Calculated properties

Crystal & Space group & experiment & Method & Result \\
\hline
Mo$_2$CoB$_2$ & Immm & - & DFT (r2SCAN) & λ 0.35; share of the total EPC constant due to the three lowest-frequency phonon branches 29 %; superconducting transition temperature 0.17 K; anisotropic T$_c$ 0.29 K; Tc (McMillan) 0.19 K; superconducting transition temperature from the Allen–Dynes formula 0.19 K \\
HfAuGa & P-6m2 & - & DFT (r2SCAN) & λ 0.33; share of the total EPC constant due to the three lowest-frequency phonon branches 24 %; superconducting transition temperature 0.00 K; anisotropic T$_c$ 0.00 K; phonon-enhanced Sommerfeld coefficient 3.3 mJ/(K² mol of formula units); DOS at E$_F$ summed over both spin channels 0.35 per eV per atom \\
YNiAl3 & Pnma & - & DFT (r2SCAN) & λ 0.26; share of the total EPC constant due to the three lowest-frequency phonon branches 9 %; superconducting transition temperature 0.00 K; anisotropic T$_c$ 0.00 K; phonon-enhanced Sommerfeld coefficient 5.3 mJ/(K² mol of formula units); DOS at E$_F$ summed over both spin channels 0.36 per eV per atom \\
pyrite CuTe$_2$ & - & electron–phonon coupling constant = 0.5 (by McMillan's formula, from Tc and the Debye temperature), superconducting temperature = 1.3 K (roughly, by transport and specific heat, on a single crystal) & DFT (r2SCAN) & λ 0.61; share of the total EPC constant due to the three lowest-frequency phonon branches 21 %; superconducting transition temperature 1.6 K; anisotropic T$_c$ 1.8 K; Tc (McMillan) 1.8 K; superconducting transition temperature from the Allen–Dynes formula 1.8 K \\
Sr$_5$Zn$_3$ & P4/mmm & - & DFT (r2SCAN) & λ 0.29; share of the total EPC constant due to the three lowest-frequency phonon branches 20 %; superconducting transition temperature 0.00 K; anisotropic T$_c$ 0.00 K; phonon-enhanced Sommerfeld coefficient 17 mJ/(K² mol of formula units); DOS at E$_F$ summed over both spin channels 0.71 per eV per atom \\
Ta$_3$W & Immm & - & DFT (r2SCAN) & λ 0.53; share of the total EPC constant due to the three lowest-frequency phonon branches 36 %; superconducting transition temperature 1.5 K; anisotropic T$_c$ 1.7 K; Tc (McMillan) 1.7 K; superconducting transition temperature from the Allen–Dynes formula 1.7 K \\
α-Ta5Si3 & I4/mcm & - & DFT (r2SCAN) & λ 0.33; share of the total EPC constant due to the three lowest-frequency phonon branches 7 %; superconducting transition temperature 0.00 K; anisotropic T$_c$ 0.00 K; phonon-enhanced Sommerfeld coefficient 8.1 mJ/(K² mol of formula units); DOS at E$_F$ summed over both spin channels 0.32 per eV per atom \\
FeCu2Al7 & P4/mnc & - & DFT (PBEsol) & λ 0.33; share of the total EPC constant due to the three lowest-frequency phonon branches 5 %; superconducting transition temperature 0.00 K; anisotropic T$_c$ 0.00 K; phonon-enhanced Sommerfeld coefficient 7.6 mJ/(K² mol of formula units); DOS at E$_F$ summed over both spin channels 0.24 per eV per atom \\
InSnSb & P3m1 & InSnSb (A5, I41/amd): superconducting temperature = 2.5 K & PBEsol with spin–orbit coupling & λ 0.68; share of the total EPC constant due to the three lowest-frequency phonon branches 55 %; superconducting transition temperature 1.7 K; anisotropic T$_c$ 1.7 K; Tc (McMillan) 2.0 K; superconducting transition temperature from the Allen–Dynes formula 2.0 K \\
α-Th & - & superconducting temperature = 1.368 K (A1) & DFT (r2SCAN) & λ 0.62; superconducting transition temperature 1.6 K; anisotropic T$_c$ 1.7 K; Tc (McMillan) 1.8 K; superconducting transition temperature from the Allen–Dynes formula 1.8 K; superconducting energy gap 0.25 meV \\
ThNiIn & P-62m & - & DFT (r2SCAN) & λ 0.42; share of the total EPC constant due to the three lowest-frequency phonon branches 32 %; superconducting transition temperature 0.24 K; anisotropic T$_c$ 0.40 K; Tc (McMillan) 0.28 K; superconducting transition temperature from the Allen–Dynes formula 0.28 K \\
ScTiCu4In2 & P4/mmm & - & DFT (r2SCAN) & λ 0.20; share of the total EPC constant due to the three lowest-frequency phonon branches 28 %; superconducting transition temperature 0.00 K; anisotropic T$_c$ 0.00 K; phonon-enhanced Sommerfeld coefficient 6.1 mJ/(K² mol of formula units); DOS at E$_F$ summed over both spin channels 0.27 per eV per atom \\
Ba$_5$Al$_5$Pb & P-6m2 & - & DFT (r2SCAN) & λ 0.31; share of the total EPC constant due to the three lowest-frequency phonon branches 17 %; superconducting transition temperature 0.00 K; anisotropic T$_c$ 0.00 K; phonon-enhanced Sommerfeld coefficient 8.1 mJ/(K² mol of formula units); DOS at E$_F$ summed over both spin channels 0.24 per eV per atom \\
rock-salt YP & - & - & DFT (r2SCAN) & λ 0.10; share of the total EPC constant due to the three lowest-frequency phonon branches 9 %; superconducting transition temperature 0.00 K; anisotropic T$_c$ 0.00 K; phonon-enhanced Sommerfeld coefficient 0.37 mJ/(K² mol of formula units); DOS at E$_F$ summed over both spin channels 0.07 per eV per atom \\
Ca$_2$Rh$_5$B$_4$ & Fmmm & - & DFT (r2SCAN) & λ 0.70; share of the total EPC constant due to the three lowest-frequency phonon branches 13 %; superconducting transition temperature 7.5 K; anisotropic T$_c$ 10 K; Tc (McMillan) 8.5 K; superconducting transition temperature from the Allen–Dynes formula 8.8 K \\
MgPt$_5$P & P4/mmm & - & PBEsol with spin–orbit coupling & λ 0.25; share of the total EPC constant due to the three lowest-frequency phonon branches 27 %; superconducting transition temperature 0.00 K; anisotropic T$_c$ 0.00 K; phonon-enhanced Sommerfeld coefficient 9.2 mJ/(K² mol of formula units); DOS at E$_F$ summed over both spin channels 0.45 per eV per atom \\
Heusler Rh$_2$MnSn & Fm-3m & - & DFT (PBEsol) & minority-spin electron-phonon coupling constant λ 0.19; minority-spin transport electron-phonon coupling constant 0.20 \\
La$_8$As$_4$PS$_3$ & R-3m & - & DFT (r2SCAN) & λ 0.23; share of the total EPC constant due to the three lowest-frequency phonon branches 3 %; superconducting transition temperature 0.00 K; anisotropic T$_c$ 0.00 K; phonon-enhanced Sommerfeld coefficient 15 mJ/(K² mol of formula units); DOS at E$_F$ summed over both spin channels 0.33 per eV per atom \\
YPt$_5$Sb & P4/mmm & - & PBEsol with spin–orbit coupling & λ 0.09; share of the total EPC constant due to the three lowest-frequency phonon branches 47 %; superconducting transition temperature 0.00 K; anisotropic T$_c$ 0.00 K; phonon-enhanced Sommerfeld coefficient 2.0 mJ/(K² mol of formula units); DOS at E$_F$ summed over both spin channels 0.11 per eV per atom \\
inverse perovskite Lu$_3$InN & - & - & DFT (r2SCAN) & λ 0.22; share of the total EPC constant due to the three lowest-frequency phonon branches 16 %; superconducting transition temperature 0.00 K; anisotropic T$_c$ 0.00 K; phonon-enhanced Sommerfeld coefficient 5.3 mJ/(K² mol of formula units); DOS at E$_F$ summed over both spin channels 0.37 per eV per atom \\
Hf$_2$Nb$_2$Zn & I4/mmm & - & PBEsol with spin–orbit coupling & λ 0.81; share of the total EPC constant due to the three lowest-frequency phonon branches 31 %; superconducting transition temperature 5.9 K; anisotropic T$_c$ 6.4 K; Tc (McMillan) 6.2 K; superconducting transition temperature from the Allen–Dynes formula 6.5 K \\
LaIn3 & Pm-3m & electron–phonon coupling constant = 0.44 (by McMillan's formula, from Tc and heat capacity), superconducting temperature = 0.71 K (L1_2) & DFT (r2SCAN) & λ 0.58; share of the total EPC constant due to the three lowest-frequency phonon branches 34 %; superconducting transition temperature 1.4 K; anisotropic T$_c$ 1.5 K; Tc (McMillan) 1.5 K; superconducting transition temperature from the Allen–Dynes formula 1.6 K \\
Sc$_3$Sb$_2$Te & Immm & - & DFT (r2SCAN) & λ 0.20; share of the total EPC constant due to the three lowest-frequency phonon branches 13 %; superconducting transition temperature 0.00 K; anisotropic T$_c$ 0.00 K; phonon-enhanced Sommerfeld coefficient 6.3 mJ/(K² mol of formula units); DOS at E$_F$ summed over both spin channels 0.37 per eV per atom \\
LaRu$_2$P$_2$ & I4/mmm & superconducting temperature = 4.4 K (single crystal, onset, electrical resistivity) & DFT (r2SCAN) & λ 0.67; share of the total EPC constant due to the three lowest-frequency phonon branches 53 %; superconducting transition temperature 3.2 K; anisotropic T$_c$ 4.0 K; Tc (McMillan) 3.7 K; superconducting transition temperature from the Allen–Dynes formula 3.9 K \\
Ni2ZrSb & P63/mmc & - & DFT (r2SCAN) & λ 0.52; share of the total EPC constant due to the three lowest-frequency phonon branches 30 %; superconducting transition temperature 1.3 K; anisotropic T$_c$ 1.8 K; Tc (McMillan) 1.5 K; superconducting transition temperature from the Allen–Dynes formula 1.5 K \\
NiAs-type TiAs & P6$_3$/mmc & - & DFT (r2SCAN) & λ 0.33; share of the total EPC constant due to the three lowest-frequency phonon branches 36 %; superconducting transition temperature 0.00 K; anisotropic T$_c$ 0.15 K; phonon-enhanced Sommerfeld coefficient 5.1 mJ/(K² mol of formula units); DOS at E$_F$ summed over both spin channels 0.82 per eV per atom \\
half-Heusler MgPdSb & - & - & PBEsol with spin–orbit coupling & λ 0.34; share of the total EPC constant due to the three lowest-frequency phonon branches 52 %; superconducting transition temperature 0.00 K; anisotropic T$_c$ 0.00 K; phonon-enhanced Sommerfeld coefficient 3.9 mJ/(K² mol of formula units); DOS at E$_F$ summed over both spin channels 0.41 per eV per atom \\
Y4TeS3 & P63/mmc & - & DFT (r2SCAN) & λ 0.32; share of the total EPC constant due to the three lowest-frequency phonon branches 10 %; superconducting transition temperature 0.00 K; anisotropic T$_c$ 0.00 K; phonon-enhanced Sommerfeld coefficient 8.0 mJ/(K² mol of formula units); DOS at E$_F$ summed over both spin channels 0.32 per eV per atom \\
TiP$_2$ & Pnma & - & DFT (r2SCAN) & λ 0.23; share of the total EPC constant due to the three lowest-frequency phonon branches 15 %; superconducting transition temperature 0.00 K; anisotropic T$_c$ 0.00 K; phonon-enhanced Sommerfeld coefficient 1.7 mJ/(K² mol of formula units); DOS at E$_F$ summed over both spin channels 0.19 per eV per atom \\
Ti2Ge & P-62m & - & DFT (r2SCAN) & λ 0.23; share of the total EPC constant due to the three lowest-frequency phonon branches 16 %; superconducting transition temperature 0.00 K; anisotropic T$_c$ 0.00 K; phonon-enhanced Sommerfeld coefficient 4.5 mJ/(K² mol of formula units); DOS at E$_F$ summed over both spin channels 0.52 per eV per atom \\
DyOsB$_2$ & Pnma & - & DFT (r2SCAN) & λ 0.61; share of the total EPC constant due to the three lowest-frequency phonon branches 10 %; superconducting transition temperature neglecting 4f magnetic moments 3.8 K; T$_c$ (anisotropic gap, no 4f moments) 4.0 K; critical temperature T$_c$ from McMillan's formula with 4f magnetism ignored 4.6 K; superconducting T$_c$^AD with 4f magnetism ignored 4.7 K \\
Nb$_3$Se$_4$ & P6$_3$/m & superconducting temperature = 2 K (Nb3Te4 type) & DFT (r2SCAN) & λ 0.71; share of the total EPC constant due to the three lowest-frequency phonon branches 24 %; superconducting transition temperature 4.6 K; anisotropic T$_c$ 5.2 K; Tc (McMillan) 5.1 K; superconducting transition temperature from the Allen–Dynes formula 5.3 K \\